1. CNScTa (space group P4/nmm, #129), spin-orbit: if heavy: the bands' velocities (r2SCAN, with PBEsol's spin-orbit correction) unscreened free-carrier plasma energy (r2SCAN meta-GGA, any SOC correction included) 4.83 eV
2. TiNi2Zn (space group Fm-3m): r2SCAN compression modulus 179 GPa
3. 9R-Si (space group R-3m): HSE06 calculated Eg (direct) 2.05 eV; vs experiment: Si (Fd-3m): smallest direct gap = 3.37 eV (298 K)
4. F₁₁Ga₃N₂O₂ (space group P2₁/c, #14): r2SCAN+rVV10 shear modulus of elasticity 33 GPa, E 83 GPa
5. Cd₃Cs₂Te₄ (space group Ibam, #72), temperature: 300: Boltzmann equation in r2SCAN+rVV10 average lattice thermal conductivity at 300 K from the Boltzmann transport equation with r2SCAN 0.53 W/m·K, lattice contribution to the thermal conductivity along the least conducting axis at 300 K, calculated by solving the BTE with the r²SCAN functional 0.44 W/m·K, r2SCAN Boltzmann-transport lattice thermal conductivity anisotropy (highest/lowest direction) at 300 K 1.30, mean fractional phonon linewidth ⟨Γ/ω⟩ at T = 300 K from vdW-corrected r²SCAN 3.7 %, relative coherence contribution to the lattice thermal conductivity at 300 K (dispersion-corrected r2SCAN) 20 %
6. In₂O₆SnTa₂ (space group R3̄, #148): r2SCAN+rVV10 density 7.62 g/cm³, ΔE vs. competing phases 172 meV/atom, cohesive energy of the solid 6.00 eV atom⁻¹, density of states at the Fermi level 0.13 per eV per atom
7. C₆Hf₅V (space group C2/m, #12): r2SCAN with the coupling to phonons γ (r2SCAN) 10.75 mJ/(mol K²)
8. WMo3Re4 (space group C2): r2SCAN compression modulus 331 GPa
9. MoS₂Se₂W (space group P6̄m2, #187): HSE06+D3 calculated band-gap energy 0.95 eV; vs experiment: MoS2Se2W (alloy, P63/mmc): optical gap = 1.74 eV (nanostructure, UV-Vis absorbance)
10. GeN₄SiZn₂ (space group P2₁, #4), temperature: 300, grain: 20, mass of: Si, mass: 72.6: Boltzmann equation in r2SCAN, with Si's mass set to 72.6 wave-like tunneling fraction of the lattice thermal conductivity at 300 K from the Boltzmann transport equation in r2SCAN with the mass of one element altered 0.36 %, four-phonon scattering fraction for heat-carrying modes at 300 K from the Boltzmann transport equation with r2SCAN and an altered atomic mass for one element 3.3 %, mean free path above which phonons carry half of the heat at 300 K (Boltzmann transport equation, r²SCAN, altered mass for one element) 442.6 nm, r2SCAN phonon thermal conductivity in the a direction at 300 K from Boltzmann transport theory with one element's mass artificially altered 53.92 W/m·K, κl,b (300 K, BTE, r2SCAN, mass substitution on one element) 61.66 W/m·K, c-axis lattice thermal conductivity at 300 K from the Boltzmann transport equation in r2SCAN with the atomic mass of one element altered 54.24 W/m·K
11. Al₃Fe₄Ga (space group Pmmm, #47): r2SCAN magnetization M 0.00 μB/atom
12. Bi₂Cs₄SnTe₂Zn (space group C2/m, #12): HSE06 calculated band-gap energy 1.14 eV
13. AgCl₄Cu₂Rb (space group I222, #23): HSEsol ε∞ 3.03, frequency of the lowest Γ-point optical mode 37 1/cm, frequency of the highest optical mode at the Γ point (LO–TO splitting included) 394 1/cm
14. O₄Sc₃ (space group I4̄3m, #217): r2SCAN formation energy -3.51 eV atom⁻¹
15. GaAl4 (space group I4/m): r2SCAN compression modulus 85 GPa
16. delafossite copper indium oxide: r2SCAN+U+rVV10 formation energy -1.41 eV atom⁻¹